First-principles data

## B3NP2 [Imm2]
PBEsol results
cell parameter a: 2.991 Å
b-axis length: 9.011 Å
c-axis lattice parameter: 4.234 Å
density ρ: 3.154 g/cm^3
mean nearest-neighbour distance: 1.714 Å

## TaRhNi2 [P4/mmm]
r2SCAN results
cell parameter a: 3.697 Å
c-axis lattice parameter: 3.778 Å
density ρ: 12.90 g/cm^3
mean nearest-neighbour distance: 2.614 Å

## BeZnS2 [R3m]
r2SCAN results
cell parameter a: 3.630 Å
c-axis lattice parameter: 17.86 Å
density ρ: 3.384 g/cm^3
mean nearest-neighbour distance: 2.163 Å
d_min(Zn–first shell): 2.281 Å
maximum first-shell bond length around zinc: 2.317 Å

## B3N2P [I-4m2], uniaxial [110] strain of -2.4%
r2SCAN results
cell parameter a: 2.758 Å
c-axis lattice parameter: 11.93 Å
density ρ: 3.349 g/cm^3
mean nearest-neighbour distance: 1.667 Å
d_min(B–first shell): 1.627 Å
maximum first-shell bond length around boron: 1.632 Å

## ordered Ta0.5Nb0.5CoSi [P-4m2]
r2SCAN results
cell parameter a: 3.956 Å
c-axis lattice parameter: 5.596 Å
density ρ: 8.490 g/cm^3
mean nearest-neighbour distance: 2.423 Å
d_min(Ta–first shell): 2.424 Å
maximum first-shell bond length around tantalum: 2.424 Å

## MoNbS6V [Cm], +2% isotropic strain within the (001) plane
r2SCAN+D3(BJ) results
cell parameter a: 17.05 Å
b-axis length: 3.288 Å
c-axis lattice parameter: 6.246 Å
density ρ: 4.305 g/cm^3
mean nearest-neighbour distance: 2.387 Å
d_min(Nb–first shell): 2.449 Å

## ordered Ge0.5Si2.5C [Pmm2], uniaxial [100] strain of +2.4%
r2SCAN results
cell parameter a: 3.459 Å
b-axis length: 3.555 Å
c-axis lattice parameter: 9.812 Å
density ρ: 3.263 g/cm^3
mean nearest-neighbour distance: 2.106 Å
d_min(Si–first shell): 1.974 Å

## CaLa2Ir [R3m]
r2SCAN results
cell parameter a: 4.201 Å
c-axis lattice parameter: 29.77 Å
density ρ: 5.585 g/cm^3
mean nearest-neighbour distance: 3.187 Å
d_min(Ir–first shell): 2.860 Å
maximum first-shell bond length around iridium: 2.865 Å

## ordered Ga0.2Al0.8N [I4/m], uniaxial [001] strain of +0.5%
r2SCAN results
cell parameter a: 6.437 Å
c-axis lattice parameter: 4.093 Å
density ρ: 4.850 g/cm^3
mean nearest-neighbour distance: 2.009 Å
d_min(N–first shell): 2.000 Å
maximum first-shell bond length around nitrogen: 2.078 Å

## Ge2Hf6Ni [P-62m], uniaxial [0001] strain of +0.5%
r2SCAN results
cell parameter a: 7.464 Å
c-axis lattice parameter: 3.537 Å
density ρ: 12.40 g/cm^3
mean nearest-neighbour distance: 2.733 Å
d_min(Hf–first shell): 2.569 Å
maximum first-shell bond length around hafnium: 3.537 Å

## BaNiSnGe2 [I4mm]
r2SCAN results
cell parameter a: 4.621 Å
c-axis lattice parameter: 10.36 Å
density ρ: 6.907 g/cm^3
mean nearest-neighbour distance: 2.687 Å

## Ga [Cmcm]
r2SCAN results
cell parameter a: 2.787 Å
b-axis length: 7.824 Å
c-axis lattice parameter: 3.328 Å
density ρ: 6.381 g/cm^3
mean nearest-neighbour distance: 2.689 Å
observed: a = 2.9, b = 8.13, c = 3.17 Å (257 K, diffraction, on the paper's own axes); Ga (α, Cmce): density 5.9 g/cm³

## rock-salt MgSe [Fm-3m]
r2SCAN results
cell parameter a: 5.464 Å
density ρ: 4.206 g/cm^3
mean nearest-neighbour distance: 2.732 Å
d_min(Se–first shell): 2.732 Å
maximum first-shell bond length around selenium: 2.732 Å
observed: a = 5.45 Å (rock-salt, 298 K), density 4.21 g/cm³ (rock salt)

## AgCuGa2O4 [P-6m2], -2.4% isotropic strain within the (0001) plane
HSE06 results
cell parameter a: 2.918 Å
c-axis lattice parameter: 12.00 Å
density ρ: 7.035 g/cm^3
mean nearest-neighbour distance: 1.944 Å
d_min(Ga–first shell): 1.971 Å
maximum first-shell bond length around gallium: 1.972 Å

## CuMnZn6 [P4/mmm], +2% isotropic strain within the (001) plane
r2SCAN results
cell parameter a: 4.040 Å
c-axis lattice parameter: 6.711 Å
density ρ: 7.743 g/cm^3
mean nearest-neighbour distance: 2.610 Å
d_min(Zn–first shell): 2.593 Å
maximum first-shell bond length around zinc: 2.857 Å

## BP2Ru3Sc3 [P-62m]
r2SCAN results
cell parameter a: 6.576 Å
c-axis lattice parameter: 3.386 Å
density ρ: 6.690 g/cm^3
mean nearest-neighbour distance: 2.457 Å

## AlB4N5 [I-4m2], -0.75% biaxial strain in the (001) plane
r2SCAN results
cell parameter a: 2.625 Å
c-axis lattice parameter: 19.22 Å
density ρ: 3.519 g/cm^3
mean nearest-neighbour distance: 1.606 Å
d_min(Al–first shell): 1.806 Å
maximum first-shell bond length around aluminum: 1.806 Å

## ordered PbS0.25Se0.25Te0.5 [R-3m]
r2SCAN results
cell parameter a: 4.458 Å
c-axis lattice parameter: 43.61 Å
density ρ: 7.931 g/cm^3
mean nearest-neighbour distance: 3.110 Å

## Pb6CdSTe6 [R3m]
HSE06 results
cell parameter a: 4.509 Å
c-axis lattice parameter: 77.13 Å
density ρ: 7.899 g/cm^3
mean nearest-neighbour distance: 3.157 Å
d_min(Pb–first shell): 3.033 Å
maximum first-shell bond length around lead: 3.254 Å

## MoNbW2 [P4/mmm]
r2SCAN results
cell parameter a: 4.513 Å
c-axis lattice parameter: 3.193 Å
density ρ: 14.21 g/cm^3
mean nearest-neighbour distance: 2.764 Å
average nearest-neighbor distance around W (CN = 8): 2.764 Å
average nearest-neighbor distance around Mo (CN = 8): 2.764 Å

## Ba4BiAsO8 [Cmmm], +1.5% uniaxial strain along [100]
HSE06 results
cell parameter a: 5.930 Å
b-axis length: 13.42 Å
c-axis lattice parameter: 5.886 Å
density ρ: 6.815 g/cm^3
mean nearest-neighbour distance: 2.190 Å
d_min(Bi–first shell): 2.294 Å

## AgBa2Mg3 [R-3m]
r2SCAN results
cell parameter a: 6.361 Å
c-axis lattice parameter: 16.29 Å
density ρ: 3.974 g/cm^3
mean nearest-neighbour distance: 3.380 Å

## rhombohedral Bi2Te3 [R-3m]
r2SCAN+D3(BJ) results
cell parameter a: 4.393 Å
c-axis lattice parameter: 31.37 Å
density ρ: 7.607 g/cm^3
mean nearest-neighbour distance: 3.098 Å
d_min(Te–first shell): 3.059 Å
maximum first-shell bond length around tellurium: 3.255 Å
observed: a = 4.38, c = 30.436 Å (rhombohedral tetradymite, 300 K, hexagonal setting, powder XRD), density 7.815 g/cm³ (tellurobismuthite)

## Pt2S2Te4Zr [P3m1], +2.25% isotropic strain within the (0001) plane
r2SCAN+rVV10 results
cell parameter a: 3.929 Å
c-axis lattice parameter: 16.58 Å
density ρ: 7.912 g/cm^3
mean nearest-neighbour distance: 2.687 Å
d_min(Zr–first shell): 2.893 Å
maximum first-shell bond length around zirconium: 2.898 Å